DFT results

ThCr2Si2-type Co2LaP2 in I4/mmm by MACE-MPA-0 (machine-learned potential) -> V/N 16.0 Å³/atom
cubic perovskite KMgF3 in Pm-3m by PBEsol+D3(BJ) -> ε_s 6.6 [experiment: static permittivity 5.39 (single crystal, infrared reflectivity at room temperature)]
Sc5AlN6 in P3m1, on the lattice of Ga5AlN6 by DFT (PBEsol) -> calculated bandgap 2.63 eV
Pb2SeTe in P3m1, same cell size and shape as Hg2SeTe by PET-OMat-S (machine-learned potential) -> lowest zone-center optical phonon frequency (negative if imaginary) 24.91 cm^-1
alpha-quartz O2Si in P3221 by AM05 -> bulk modulus B_0 29 GPa [experiment: bulk modulus 39 GPa (α-quartz)]
Ga4Se3S in R3m, +1.6% biaxial strain in the (0001) plane, other dimensions held by BLYP+D3(BJ) -> calculated bandgap 0.32 eV
GeSi in Pmm2, ε_biax = +3% in the (001) plane, all other strains zero by Tersoff (force field) (remark: without LO-TO splitting) -> highest Γ-point phonon frequency 464 cm^-1 [experiment: Si0.5Ge0.5 (diamond-type random alloy, Fd-3m): highest zone-centre phonon 490 cm⁻¹ (film, 300 K, Raman scattering)]
InN2Sc in P4/mmm by DFT-LDA -> bulk modulus B_0 209 GPa
HNi2 in R-3m, +1% [0001] uniaxial strain, lateral dimensions fixed by PET-OMat-S (machine-learned potential) -> strain energy 0.724 meV atom⁻¹, uniaxial tensile stress (negative in compression) 2.956 GPa
CdMgS4Zn2 in P3m1, ε_biax = +1.5% in the (0001) plane, all other strains zero by DFT (r2SCAN) -> harmonic average of the effective mass of holes over crystal directions 0.584 m₀, strain energy 4.494 meV atom⁻¹, mean in-plane stress σ_∥ (positive = tensile) 2.139 GPa
8H-CSi by HSE06@PBE -> calculated direct band gap 3.906 eV [experiment: CSi (3C, F-43m): smallest direct gap 6.0 eV (298 K)]
WTe2, sheet by DFT (r2SCAN) -> electron affinity (EA) 3.75 eV
MnSe in P63/mmc by DFT (PBE) (remark: not the ground state) -> magnetic moment 1.95 Bohr magnetons per atom
GePb in F-43m by DFT-LDA -> ΔE_f 0.26 eV/atom
GeN2Sr in P4/nmm by DFT (r2SCAN) (remark: doubtful) -> density of states N(E) averaged over approximately E_F ± 0.2 eV 0.117 states/eV per atom
AlN2W in P3m1, (0001)-plane biaxial strain: +1.2% by DFT (r2SCAN) -> cell length a 3.014 angstrom, unit-cell edge length c 5.739 angstrom, density 8.786 g/cm^3, nearest-neighbor distance averaged over all atoms 1.903 angstrom, smallest first-neighbour distance of aluminum 1.849 angstrom, maximum distance from Al to its first-shell neighbors 1.874 angstrom